First-principles data

Y2NiZnSi2 (space group Pmm2) (at 2.5 GPa) was studied in PET-OMat-S (machine-learned potential), where its volume per atom equals 18.5 Å^3/atom. Within BEEF-vdW, hexagonal Lu4SnC2Bi (space group P-6m2) is found to have a volume per atom of 21.3 Å^3/atom. Within SevenNet-l3i5 (machine-learned potential), cubic barium zirconium lead oxide Ba2ZrPbO6 (space group Fm-3m) is found to have a volume per atom of 15.9 Å^3/atom. tetragonal In2AsN (space group P4/mmm) was studied in GGA-PBEsol, where its volume per atom equals 18.0 Å^3/atom. Within r²SCAN, orthorhombic GaNbO4 (gallium niobate) (space group P21212) is found to have a volume per atom of 10.7 Å^3/atom. Experiment gives GaNbO4 (C2) a volume of 12.59 Å³/atom (diffraction). Within GGA-PBEsol, InGa5ScSb7 (space group R3m) is found to have a volume per atom of 30.3 Å^3/atom. Within r2SCAN+D3(BJ)-ATM, CaSn2O5 (space group C2/c) is found to have a volume per atom of 13.9 Å^3/atom. trigonal barium palladium bismuth oxide BaPdBiO6 (space group P312) was studied in r2SCAN+rVV10, where its volume per atom equals 16.0 Å^3/atom.